Computed values

PBEsol predicts that wurtzite MgO (space group #186) has a wavenumber of the lowest-lying optical phonon at the Brillouin zone centre (negative if imaginary) of 192.2 1/cm.
PBEsol predicts that Fe₃Co₂Mn (space group #123) has a DOS near E_F (about ±0.2 eV) of 0.887 states/eV per atom, a DOS spin polarization near E_F of 15.96 % and a maximum local spin moment of 2.802 Bohr magnetons.
PBEsol predicts that CeFeCoGe₂ (space group #119) (+1% (001) biaxial strain) has an elastic strain energy of 2.319 meV/atom and a mean in-plane normal stress in the tension-positive convention of 2.556 GPa.
r²SCAN predicts that Mo has a V/N of 16 Å3/atom. When it is measured, the volume is 15.57 Å³/atom (diffraction).
PBEsol gives WMo₂ (space group #164) (+1.5% strain applied along the [0001] axis) a wavenumber of the lowest-lying optical phonon at the Brillouin zone centre (negative if imaginary) of 180.4 1/cm.
LDA predicts that BaPb₂Sn₃O₉ (space group #123) has an E_form of -2.0 eV per atom.
PET-OMat-S (machine-learned potential) predicts that Ti₃V₅C₄ (space group #156) (remark: without LO-TO splitting) has a highest-frequency Γ mode without LO–TO splitting of 677 1/cm.
optB88-vdW gives YScInN3 (space group P-3m1) (P-3m1 order with 33% unlike pairs) (remark: doubtful: it includes the strain energy of another functional's geometry) a ΔE relative to the P3m1 configuration of 0.047 meV/atom.
SevenNet-0 (machine-learned potential) predicts that Pb₇S₄Se₃ (space group #166) has a bulk elastic modulus of 46 GPa.
r²SCAN predicts that B82 Ni₂In (at a pressure of 1.5 GPa) has a V/N of 14 Å3/atom. Experimentally, Ni2In (P63/mmc) at ambient pressure has a volume of 13.56 Å³/atom (diffraction).
PBEsol+U gives HfV₃O₈ (space group #47) a theoretical band gap of 0.5 eV.
SevenNet-0 (machine-learned potential) gives InAgO (space group F-43m) (on the lattice of NaAgO) (remark: without LO-TO splitting) a highest-frequency Γ mode without LO–TO splitting of 193 1/cm.